AgBiP2Se6 [R-3]; r²SCAN+rVV10; average volume per atom 25.7 Å³/atom; vs lab value: volume 25.30 Å³/atom (293 K, diffraction)
HoCrO3 [Pnma]; r2SCAN; heat of formation -3.25 eV per atom
S phase (MgCuAl2); Meep, on r²SCAN; wire-grid polarisation extinction ratio for 193 nm light 5.0 dB; wire grid polarizer transmission (193 nm) 26 %
KBiO2 [C2/c], temperature: 300, grain: 20, mass of: K, mass: 133.0; Boltzmann equation in r²SCAN, with K's mass set to 133; r2SCAN Boltzmann-transport lattice thermal conductivity κ_lat at 300 K, averaged over x, y and z, with the mass of one element artificially changed 2.37 W/m·K; r2SCAN Boltzmann-transport lattice thermal conductivity κl along the best-conducting direction at 300 K after mass substitution on one element 3.82 W/m·K; lattice thermal conductivity along the least conductive direction at 300 K (BTE, r2SCAN, one element's atomic mass modified) 1.21 W/m·K; lattice thermal conductivity anisotropy κ_max/κ_min at 300 K with one element's mass changed (BTE, r2SCAN) 3.17; direction-averaged κL at 300 K without isotope scattering (r2SCAN phonon BTE, modified atomic mass for one element) 2.37 W/m·K; r²SCAN BTE mode-averaged phonon linewidth normalized by frequency at 300 K with mass substitution on one element 3.92 %
Mg2ZrN2 [P-3m1]; r2SCAN; photon-energy span of the hyperbolic band 0.98 eV; CIELAB chroma 35; lightness L* 69; CIELAB red–green component 7; CIELAB b* 35; minimum principal-axis plasma energy ħω_p,min 1.97 eV
Cs10Mo6N15 [R-3c]; HSE06; crystal density 4.91 g cm⁻³; E_compound − E_competing phases -47 meV atom⁻¹
FeCoB2 [P21/m]; r2SCAN; modulus of rigidity 158 GPa; modulus of elasticity 397 GPa
MgHg3Te4 [P-43m]; r²SCAN+rVV10 (remark: without LO-TO splitting); highest Γ-point phonon frequency 250 cm⁻¹